DFT results

Formula  Symmetry  Case  lab value  Theory  Remark  Result
BaCaZnCd  F-43m  on the lattice of BaCaZnIn  -  DFT-r2SCAN  doubtful  electron-phonon interaction constant lambda 0.704
Pd₂Au₃Ni₃  C222  -  -  vdW-DF-cx  doubtful: it includes the strain energy of another functional's geometry  Ni₃Pd–Au₃Pd mixing energy (I4/mmm endmembers as reference) 105.7 meV per atom
KScS2  R-3m  -  -  WC+SOC  -  theoretical band gap 1.65 eV
Zr5CN4  P-6m2  on the lattice of Nb5CN4  -  TM  -  density of electronic states g(E) within roughly 0.2 eV on either side of the Fermi level 0.566 states/eV per atom
Ca8Pd3Au  P422  -  -  MACE-MPA-0 (machine-learned potential)  -  cell volume per atom 28.6 Å³/atom
AlSbAs₂  Cm  -  -  PET-OMAD-S (machine-learned potential)  -  enthalpy of formation -0.09 eV/atom
Ti6Nb2PdPt3  I4mm  -  -  DFT-r2SCAN  -  mass per unit volume 10.01 g/cm^3; nearest-neighbor distance averaged over all atoms 2.729 Å; unit-cell parameter a 4.577 Å; lattice parameter c 18.45 Å; mean interatomic distance between palladium and its 14 nearest neighbouring atoms 2.933 Å; mean interatomic distance between platinum and its 14 nearest neighbouring atoms 2.931 Å
sinoite (Si₂N₂O)  -  -  refractive index 1.74 (at 589 nm, least principal value)  HSE06+BSE  -  BSE refractive index at 589 nm 1.895
ZrPtCu2  Cmcm  -  -  DFT-PBEsol  -  mass per unit volume 11.35 g/cm^3; nearest-neighbor distance averaged over all atoms 2.566 Å; unit-cell parameter a 5.306 Å; lattice constant b 10.78 Å; lattice parameter c 4.228 Å; ⟨d_NN⟩ (Cu site, 12-fold coordination) 2.791 Å
BaCaW2O8  I-4  -  -  WC  doubtful  directionally averaged hole effective mass (harmonic mean) 2.342 m_e
BeMgGe₂P₄  I4̄  under biaxial strain of -1.2% in the (001) plane  -  DFT-r2SCAN  -  strain along the (001) plane normal 1.073 %
AlCuY₂  Fm3̄m  -  -  DFT-PBEsol  -  second-order elastic constant C44 44.21 GPa; Poisson's ratio (Voigt–Reuss–Hill average) 0.300; polycrystalline longitudinal sound velocity 4.711 km s⁻¹; polycrystalline shear wave velocity 2.519 km s⁻¹; Debye temperature from elastic wave velocities 299.3 K
elpasolite YNaCs₂F₆  -  -  -  PET-OMat-S (machine-learned potential)  -  cell volume per atom 19.4 Å³/atom
YMg₆Ca  P4/mmm  -  -  DFT-PBEsol  -  electrical resistivity at 300 K 18.2 uOhm cm
GaB₃N₄  Cm  -  -  DFT-PBEsol  -  theoretical band gap 4.10 eV
Hf2CuIr  Fm-3m  -  -  r²SCAN-L  -  cell volume per atom 17.2 Å³/atom
CuCaSi₂  P6₃/mmc  -  -  DFT-PBEsol  -  second-order elastic constant C44 38.70 GPa; Poisson's ratio (Voigt–Reuss–Hill average) 0.313; polycrystalline longitudinal sound velocity 5.654 km s⁻¹; polycrystalline shear wave velocity 2.951 km s⁻¹; Debye temperature from elastic wave velocities 375.9 K
V6PdSb  Pm-3  -  -  DFT-r2SCAN  -  spin polarization around the Fermi energy 1.93 %; highest spin moment of any atom 0.435 μB
CdZn₃Mg₂Se₄Te₂  P1  -  -  DFT (LDA)  -  theoretical E_g^dir 1.124 eV
Sr₂Li₃NaSe₄  Cm  -  -  PET-MAD-S 1.6 (machine-learned potential)  -  cell volume per atom 24.4 Å³/atom
Zn₂Hg₂MgSe₅  I4̄m2  -  -  DFT-r2SCAN  -  cell volume per atom 26.0 Å³/atom
B20 BeAu  -  -  band gap 0 eV (a metal, no gap)  DFT-HSE06  -  theoretical band gap 0.00 eV
PtIrW₂  P4/mmm  -  -  DFT-r2SCAN  -  second-order elastic constant C13 217.2 GPa; second-order elastic constant C33 583.6 GPa; second-order elastic constant C44 221.3 GPa; Poisson's ratio (Voigt–Reuss–Hill average) 0.263; polycrystalline longitudinal sound velocity 5.373 km s⁻¹; polycrystalline shear wave velocity 3.045 km s⁻¹
CrB-type NbB  Cmcm  +1.5% biaxial strain in the (010) plane  -  optB86b-vdW  -  density of electronic states g(E) within roughly 0.2 eV on either side of the Fermi level 0.236 states/eV per atom; Fermi-surface average of v_F 5.740 10⁵ m/s; elastic strain energy 9.496 meV per atom; direction-averaged in-plane stress σ_ip (positive for tension) 8.742 GPa